Mo<sub>2</sub>PtSe<sub>4</sub>Te<sub>2</sub> (No. 156) by TM -> density of states within about 0.2 eV of the Fermi level 0.339 states/eV per atom
Ga<sub>4</sub>CuIr<sub>3</sub>La<sub>2</sub> (No. 115) by HSE06 -> density of states within about 0.2 eV of the Fermi level 0.582 states/eV per atom
SnMoV<sub>2</sub> (No. 40), under biaxial strain of +1.5% in the (010) plane by LDA (remark: doubtful: the average over energy may be far from the value at the Fermi level itself, and can even change the other way) -> density of states within about 0.2 eV of the Fermi level 0.696 states/eV per atom
Zr4Pt2NiPd (Pm) by HSE06 -> density of states within about 0.2 eV of the Fermi level 0.514 states/eV per atom
NiAuS<sub>2</sub> (No. 13) by LDA -> density of states within about 0.2 eV of the Fermi level 0.546 states/eV per atom
CeAu2Si2 (I4/mmm) by OFR2 -> density of states within about 0.2 eV of the Fermi level 1.047 states/eV per atom, spin polarisation near the Fermi level 70.98 %, largest spin moment on one atom 0.824 μB; vs measured: ordered moment = 1.29 μB (for Ce, 5 K, ordered moment of the A-type antiferromagnet)
CaMgSn2Al (I-4m2), on the lattice of CaMgGa2Al by optB88-vdW -> density of states within about 0.2 eV of the Fermi level 0.379 states/eV per atom
GaCo<sub>2</sub>Ir<sub>2</sub>Mn<sub>2</sub>Si (No. 115), under biaxial strain of +1.5% in the (001) plane by HSE06 -> density of states within about 0.2 eV of the Fermi level 0.314 states/eV per atom, spin polarisation near the Fermi level -11.43 %, largest spin moment on one atom 3.915 μB, energy relative to the unstrained cell 4.243 meV/atom, mean in-plane stress, positive in tension 3.477 GPa
BiInS<sub>2</sub> (No. 166), under biaxial strain of +0.8% in the (0001) plane by r²SCAN+rVV10 -> density of states within about 0.2 eV of the Fermi level 0.136 states/eV per atom
Sc4AgNi2Zn (R-3m) by HSE06 -> density of states within about 0.2 eV of the Fermi level 0.583 states/eV per atom
vanadium digermanide (No. 70) by SCAN -> density of states within about 0.2 eV of the Fermi level 0.642 states/eV per atom
Fe<sub>2</sub>O (No. 164) by PBEsol -> density of states within about 0.2 eV of the Fermi level 0.842 states/eV per atom, mean Fermi velocity 2.647 10⁵ m/s, spin polarisation near the Fermi level -77.71 %, largest spin moment on one atom 3.068 μB
palladium disulfide (No. 58) by r2SCAN -> density of states within about 0.2 eV of the Fermi level 0.501 states/eV per atom
ZrHf (No. 187), biaxially strained by +3% in the (0001) plane, cell otherwise fixed by r2SCAN -> density of states within about 0.2 eV of the Fermi level 0.780 states/eV per atom, mean Fermi velocity 3.863 10⁵ m/s, energy relative to the unstrained cell 29.04 meV/atom, mean in-plane stress, positive in tension 6.535 GPa
SnAg<sub>2</sub>Mg (No. 123) by HSE06 -> density of states within about 0.2 eV of the Fermi level 0.256 states/eV per atom
ThCr2Si2-type Rh<sub>2</sub>BaAs<sub>2</sub>, -1% uniaxial deformation along [001] by LDA -> density of states within about 0.2 eV of the Fermi level 0.735 states/eV per atom
SrO4 (C2/c), +1.2% shear strain between [100] and [010] by PBEsol -> density of states within about 0.2 eV of the Fermi level 1.060 states/eV per atom, energy relative to the unstrained cell 0.097 meV/atom, shear stress 0.225 GPa
Pt<sub>2</sub>SnS<sub>2</sub>Se<sub>4</sub> (No. 8) by LDA (remark: doubtful: it relaxed to a cell whose proportions differ from the given one's by over 8%) -> density of states within about 0.2 eV of the Fermi level 0.100 states/eV per atom
copper antimony ditelluride (No. 65) by PBEsol -> density of states within about 0.2 eV of the Fermi level 0.486 states/eV per atom
InRu<sub>4</sub>Nb<sub>3</sub> (No. 166) by LDA -> density of states within about 0.2 eV of the Fermi level 1.058 states/eV per atom
PdTi<sub>2</sub>ZrSi<sub>4</sub> (No. 6), under biaxial strain of +1.6% in the (010) plane by AM05 -> density of states within about 0.2 eV of the Fermi level 0.471 states/eV per atom
MoW (No. 227) by HSE06 -> density of states within about 0.2 eV of the Fermi level 0.343 states/eV per atom, shear modulus (Hill average) 156.1 GPa, Young's modulus (Hill average) 400.9 GPa, elastic constant C11 562.6 GPa, elastic constant C12 182.6 GPa, elastic constant C44 136.9 GPa
TiAg4Cu5 (P3m1) by MS-PBEl -> density of states within about 0.2 eV of the Fermi level 0.415 states/eV per atom
Bi<sub>4</sub>CuAu<sub>4</sub> (No. 121), under an applied pressure of 6 GPa by rev-vdW-DF2 -> density of states within about 0.2 eV of the Fermi level 0.452 states/eV per atom
Ni<sub>2</sub>PtTiGe<sub>2</sub> (No. 99) by MN15-L -> density of states within about 0.2 eV of the Fermi level 0.991 states/eV per atom
Al<sub>2</sub>Mo<sub>5</sub>C<sub>3</sub> (No. 166) by r2SCAN -> density of states within about 0.2 eV of the Fermi level 0.645 states/eV per atom
GaMn<sub>4</sub>C<sub>2</sub>As (No. 187), under an applied pressure of 3 GPa by r2SCAN -> density of states within about 0.2 eV of the Fermi level 0.444 states/eV per atom, spin polarisation near the Fermi level -24.53 %, largest spin moment on one atom 2.535 μB
Ti<sub>2</sub>HfLuN<sub>4</sub> (No. 10) by PBEsol -> density of states within about 0.2 eV of the Fermi level 0.368 states/eV per atom
VCrPt6 (P4/mmm), +1.5% biaxial strain in the (001) plane by BEEF-vdW -> density of states within about 0.2 eV of the Fermi level 1.059 states/eV per atom, spin polarisation near the Fermi level 50.55 %, largest spin moment on one atom 3.231 μB, mean in-plane stress, positive in tension 3.749 GPa
fcc iron, -0.5% uniaxial deformation along [110] by PBEsol -> density of states within about 0.2 eV of the Fermi level 1.611 states/eV per atom, mean Fermi velocity 3.786 10⁵ m/s, spin polarisation near the Fermi level -8.04 %, largest spin moment on one atom 0.384 μB, energy relative to the unstrained cell 0.431 meV/atom, uniaxial stress, positive in tension -2.617 GPa; vs measured: unstrained Fe (γ, Fm-3m): ordered moment = 0.7 μB (for Fe, neutron diffraction)
AgSn2InTe4 (P2/m), +3% biaxial strain in the (100) plane, other dimensions held by rMS-RPBEl -> density of states within about 0.2 eV of the Fermi level 0.415 states/eV per atom
W<sub>6</sub>Mo (No. 12) by SCAN -> density of states within about 0.2 eV of the Fermi level 0.441 states/eV per atom